First-principles data

Zn3N2 (P-3m1) was studied in LDA, where its density of states within about 0.2 eV of the Fermi energy equals 0.030 states/eV per atom. Within r²SCAN, Na2Cd2GeSn (P-6m2) (in the Na2Zn2GeSn lattice) is found to have a density of states within about 0.2 eV of the Fermi energy of 0.320 states/eV per atom. Within r²SCAN, Cd3Zn3SSe5 (Cm) is found to have an orientationally averaged effective hole mass (harmonic average) of 0.335 mₑ. C18H10Cl2 (P-1) (at 4 gigapascals) was studied in TASK (remark: doubtful), where its average electron effective mass equals 4.86 mₑ. Within r²SCAN, the lead zinc selenide Pb5ZnSe6 (C2/m) is found to have an orientationally averaged effective hole mass (harmonic average) of 0.317 mₑ. W5MoN6 (P3m1) was studied in r²SCAN, where its cell parameter a equals 2.906 Å, its c-axis length equals 19.17 Å, its density ρ equals 13.02 g/cm^3, its average nearest-neighbour interatomic distance equals 1.989 Å, its shortest N–X distance (X in the first shell) equals 1.972 Å and its longest N–neighbour distance in the first coordination sphere equals 2.074 Å. Within r2SCAN+D3(BJ), PtSSe (R-3m) (R-3m ordered phase, 38% dissimilar pairs) is found to have a formation energy from the elements of -0.5 eV per atom. the zirconium titanium nickel silicide ZrTi2NiSi4 (Pm) was studied in GGA-PBEsol, where its average volume per atom equals 15 Å3/atom. Within LDA, Ag3GeS4 (Pmn21) is found to have a calculated bandgap energy of 0.0 eV. Within HSE06, Cu2HgGeSeTe3 (Cm) (in the Cu2HgGeSTe3 lattice) (remark: doubtful) is found to have a calculated minimum vertical band gap of 0.516 eV. In experiments on unstrained YbAsO4 (I41/amd), a = 6.971, c = 6.243 Å (293 K, diffraction). Within HSE06, YbAsO4 (I4_1/amd) (uniaxially strained by -1.5% along [001]) is found to have a cell parameter a of 6.987 Å, a c-axis length of 6.128 Å, a density ρ of 6.927 g/cm^3, an average nearest-neighbour interatomic distance of 1.780 Å, a shortest Yb–X distance (X in the first shell) of 2.258 Å and a longest Yb–neighbour distance in the first coordination sphere of 2.345 Å. Within SevenNet-l3i5 (machine-learned potential), ZrMnPt2 (Pmmm) (remark: not the ground state) is found to have a bulk modulus of 182 GPa. Within r²SCAN, Lu8O8H7F (R3m) is found to have an average volume per atom of 12 Å3/atom. ZnGa2SeTe3 (P1) (P1 ordered phase, 42% dissimilar pairs) was studied in r²SCAN, where its ΔE relative to the P1 ordered structure (50% unlike pairs) equals 3.588 meV atom⁻¹. Within LDA, the hafnium zirconium vanadium nitride Hf3Zr2VN6 (P3m1) (+2% (0001) biaxial strain) is found to have a calculated bandgap energy of 0.0 eV. WAlGe (I4mm) was studied in MS-B86bl, where its average volume per atom equals 15 Å3/atom.